{"formula": "NiZnSn2", "sg": "P-3m1, #164", "case": "-3% biaxial strain in the (0001) plane", "xc": "DFT-PBE", "unit-cell edge length a [angstrom]": 4.114, "cell length c [angstrom]": 5.184, "mass density [g cm⁻³]": 7.901, "mean nearest-neighbour distance [angstrom]": 2.603, "minimum first-shell distance around Ni [angstrom]": 2.592, "largest Ni–ligand distance in the first coordination shell [angstrom]": 2.615}
{"formula": "chalcopyrite CuGaSe2", "case": "-1.5% biaxial strain in the (001) plane", "xc": "DFT (LDA)", "unit-cell edge length a [angstrom]": 5.441, "cell length c [angstrom]": 11.20, "mass density [g cm⁻³]": 5.834, "mean nearest-neighbour distance [angstrom]": 2.363, "minimum first-shell distance around Se [angstrom]": 2.346, "largest Se–ligand distance in the first coordination shell [angstrom]": 2.413, "experimental value": "unstrained CuGaSe2 (chalcopyrite, I-42d): a = 5.596, c = 11.004 Å, density 5.56 g/cm³"}
{"formula": "bixbyite In2O3", "sg": "Ia-3", "xc": "DFT (r2SCAN)", "unit-cell edge length a [angstrom]": 10.18, "mass density [g cm⁻³]": 6.993, "mean nearest-neighbour distance [angstrom]": 2.144, "smallest separation between any indium atom and another atom [angstrom]": 2.139, "experimental value": "a = 10.14 Å (cubic), density 7.18 g/cm³ (cubic, 298 K)"}
{"formula": "ReSSe", "sg": "P-1", "case": "-1% biaxial strain in the (001) plane", "xc": "PBE+D3(BJ)", "unit-cell edge length a [angstrom]": 6.398, "cell length b [angstrom]": 6.498, "cell length c [angstrom]": 6.985, "mass density [g cm⁻³]": 8.737, "mean nearest-neighbour distance [angstrom]": 2.410, "minimum first-shell distance around Se [angstrom]": 2.472}
{"formula": "Ba2Bi2O2Se3", "sg": "C2/m, #12", "case": "-0.75% uniaxial strain along [010]", "xc": "DFT-PBEsol", "unit-cell edge length a [angstrom]": 13.98, "cell length b [angstrom]": 4.138, "cell length c [angstrom]": 9.771, "mass density [g cm⁻³]": 6.811, "mean nearest-neighbour distance [angstrom]": 2.486, "minimum first-shell distance around Ba [angstrom]": 2.592}
{"formula": "YPdTlO4", "sg": "I4mm", "xc": "DFT-PBE", "unit-cell edge length a [angstrom]": 3.981, "cell length c [angstrom]": 11.90, "mass density [g cm⁻³]": 8.165, "mean nearest-neighbour distance [angstrom]": 2.167}
{"formula": "TaOS", "sg": "Pmn2_1, #31", "case": "at 3 GPa", "xc": "DFT-PBEsol", "unit-cell edge length a [angstrom]": 3.088, "cell length b [angstrom]": 5.624, "cell length c [angstrom]": 5.142, "mass density [g cm⁻³]": 8.518, "mean nearest-neighbour distance [angstrom]": 2.107, "minimum first-shell distance around S [angstrom]": 2.353}
{"formula": "ZrIr4Ga", "sg": "F-43m, #216", "xc": "DFT (LDA)", "unit-cell edge length a [angstrom]": 7.249, "mass density [g cm⁻³]": 16.22, "mean nearest-neighbour distance [angstrom]": 2.703}
{"formula": "Eu2Pd2Al", "sg": "Fdd2, #43", "xc": "PBE+U", "unit-cell edge length a [angstrom]": 10.30, "cell length b [angstrom]": 15.72, "cell length c [angstrom]": 5.984}
{"formula": "La2Ni2I", "sg": "P-6m2, #187", "xc": "DFT-PBEsol", "unit-cell edge length a [angstrom]": 4.062, "cell length c [angstrom]": 8.697, "mass density [g cm⁻³]": 6.977, "mean nearest-neighbour distance [angstrom]": 2.817, "experimental value": "a = 4.139, c = 8.814 Å (296 K, X-ray diffraction)"}
{"formula": "ZrC", "sg": "P63/mmc", "case": "at 5 GPa", "xc": "DFT (r2SCAN)", "unit-cell edge length a [angstrom]": 3.343, "cell length c [angstrom]": 5.276, "mass density [g cm⁻³]": 6.714, "mean nearest-neighbour distance [angstrom]": 2.338, "minimum first-shell distance around Zr [angstrom]": 2.338, "largest Zr–ligand distance in the first coordination shell [angstrom]": 2.338, "experimental value": "ZrC (face-centred cubic, Fm-3m) at ambient pressure: density 6.66 g/cm³ (theoretical (full) density)"}
{"formula": "CuPt-ordered In0.5Ga0.5Sb", "sg": "R3m, #160", "case": "+2% uniaxial strain along [11-20]", "xc": "DFT-PBEsol", "unit-cell edge length a [angstrom]": 4.464, "cell length c [angstrom]": 21.86, "mass density [g cm⁻³]": 5.579, "mean nearest-neighbour distance [angstrom]": 2.695, "minimum first-shell distance around In [angstrom]": 2.781, "largest In–ligand distance in the first coordination shell [angstrom]": 2.819}
{"formula": "TiMo2", "sg": "I4/mmm, #139", "xc": "DFT-PBEsol", "unit-cell edge length a [angstrom]": 3.113, "cell length c [angstrom]": 9.485, "mass density [g cm⁻³]": 8.665, "mean nearest-neighbour distance [angstrom]": 2.678}
{"formula": "Hf2WSiC4", "sg": "P3m1, #156", "case": "at 6 GPa", "xc": "DFT (r2SCAN)", "unit-cell edge length a [angstrom]": 3.339, "cell length c [angstrom]": 11.02, "mass density [g cm⁻³]": 9.628, "mean nearest-neighbour distance [angstrom]": 1.984, "minimum first-shell distance around Si [angstrom]": 1.887, "largest Si–ligand distance in the first coordination shell [angstrom]": 1.988}
{"formula": "AgZn3", "sg": "P-6m2, #187", "case": "+1.2% biaxial strain in the (0001) plane", "xc": "DFT-PBE", "unit-cell edge length a [angstrom]": 2.896, "cell length c [angstrom]": 8.703, "mass density [g cm⁻³]": 7.988, "mean nearest-neighbour distance [angstrom]": 2.726, "minimum first-shell distance around Ag [angstrom]": 2.779, "largest Ag–ligand distance in the first coordination shell [angstrom]": 2.896}
{"formula": "Ti2MoAl", "sg": "Fm-3m, #225", "xc": "DFT-PBEsol", "unit-cell edge length a [angstrom]": 6.287, "mass density [g cm⁻³]": 5.846, "mean nearest-neighbour distance [angstrom]": 2.722}